First-principles data

Zn5S4Se (space group R3m)
functional: PET-OMAD-S (machine-learned potential)
E_form: -0.79 eV per atom

InGaPSb (space group P3m1)
functional: LDA
E_form: -0.13 eV per atom

Hg2CdSeTe2 (space group I-4m2)
functional: SevenNet-l3i5 (machine-learned potential)
E_form: -0.28 eV per atom

cesium hafnium lead chloride Cs4HfPbCl12 (space group R-3m)
functional: PET-OMat-S (machine-learned potential)
E_form: -1.89 eV per atom

SrZrO3 (space group Pnma)
functional: PBE
E_form: -3.32 eV per atom
lab value: formation enthalpy = -1768 kJ/mol (orthorhombic perovskite, powder, 298.15 K, emf third-law analysis combined with binary oxide data)

C15 ScFe2
functional: RPBE
remark: doubtful: it includes the strain energy of another functional's geometry
E_form: -0.21 eV per atom

rutile (TiO2)
functional: PBEsol
remark: doubtful: it includes the strain energy of another functional's geometry
E_form: -3.09 eV per atom
lab value: formation enthalpy = -944 kJ/mol (rutile, 298 K)

AlB5Sb6 (space group Amm2)
functional: LDA
remark: doubtful: it includes the strain energy of another functional's geometry
E_form: 0.91 eV per atom

Ti3Ni3GeSi2 (space group P-62m)
functional: MACE-MPA-0 (machine-learned potential)
E_form: -0.74 eV per atom

tin bismuth sulfide SnBi2S6 (space group R3)
functional: PBE+D3(BJ)
E_form: -0.19 eV per atom

ZrGeO4 (space group P-4m2)
functional: r2SCAN
remark: doubtful: it includes the strain energy of another functional's geometry
E_form: -2.50 eV per atom

lead tin selenide PbSnSe2 (space group R-3m)
functional: PBE
E_form: -0.50 eV per atom

InAl2AsSb2 (space group P3m1)
functional: AM05
E_form: -0.11 eV per atom

lead calcium zirconium oxide PbCaZr2O6 (space group P4/mmm)
functional: r²SCAN+rVV10
E_form: -3.08 eV per atom

potassium sodium tantalum sulfide KNaTa2S6 (space group P4/mmm)
functional: SevenNet-l3i5 (machine-learned potential)
E_form: -0.92 eV per atom

Sn4S7Se (space group R3m)
functional: PBEsol
remark: doubtful: it includes the strain energy of another functional's geometry
E_form: -0.42 eV per atom

FeCoTe3O8 (space group C2)
functional: PBE+U
E_form: -1.53 eV per atom

Cr6Co7Ga16 (space group Fm-3m)
functional: PBE
E_form: -0.13 eV per atom

cadmium chloride CdCl2, nanosheet
functional: SevenNet-l3i5 (machine-learned potential)
E_form: -1.13 eV per atom

hafnium titanium zirconium oxide HfTi2ZrO8 (space group Pmm2)
functional: PBE
remark: doubtful: it includes the strain energy of another functional's geometry
E_form: -3.26 eV per atom

strontium zirconium titanium oxide Sr3Zr2TiO9 (space group Cmmm)
functional: PBEsol
E_form: -3.30 eV per atom

intermetallic Ag5AuSn2 (space group Pmm2)
functional: revPBE
remark: doubtful: it includes the strain energy of another functional's geometry
E_form: -0.03 eV per atom

HfTiGe2Si2 (space group F222)
functional: PET-OMAD-S (machine-learned potential)
E_form: -0.55 eV per atom

CaSn3O4, sheet
functional: SevenNet-l3i5 (machine-learned potential)
remark: doubtful: it relaxed to a cell whose proportions differ from the given one's by over 8%
E_form: -1.62 eV per atom